delta-AuSn (#194) (+1% strain applied along the [11-20] axis) was studied in SOGGA (remark: doubtful: the k-mesh, or the interpolation on it, may be too coarse), where its average volume per atom equals 22.2 Å³/atom. Experimentally, unstrained AuSn (P63/mmc) has a volume of 22.35 Å³/atom (diffraction).

Within LDA, CuAu-ordered InGaSb2 (1:1 superlattice) is found to have an average volume per atom of 30.7 Å³/atom.

Within optPBE-vdW, HfZr2TiO8 (hafnium zirconium titanium oxide) (#111) is found to have an average volume per atom of 11.1 Å³/atom.

TiZr2S6 (titanium zirconium sulfide) (#12) was studied in HSE06+D3(BJ), where its average volume per atom equals 20.3 Å³/atom.